IrNi2GaB in P4/mmm by OFR2 -> volume 11.7 Å³/atom
V4WC4 in I4/m by HSEsol+SOC -> volume 9.6 Å³/atom
SiC in P3m1, +3% biaxial strain in the (11-20) plane by Tersoff (force field) -> volume 10.6 Å³/atom [lab value: unstrained SiC (R3m): volume = 10.35 Å³/atom (diffraction)]
Mo3Ir in P2/m by r²SCAN -> volume 15.3 Å³/atom
Ca3Mg in P-6m2 by HSE -> volume 39.3 Å³/atom
Ga3AlN4 in P-43m, +0.8% uniaxial strain along [001] by MACE-MPA-0 (machine-learned potential) -> volume 11.4 Å³/atom
NiAs-type IrSn in P63/mmc by HSE12s -> volume 19.1 Å³/atom [lab value: volume = 19.05 Å³/atom (diffraction)]
TaNbWAg3 in Pm by PET-OMat-S (machine-learned potential) -> volume 17.3 Å³/atom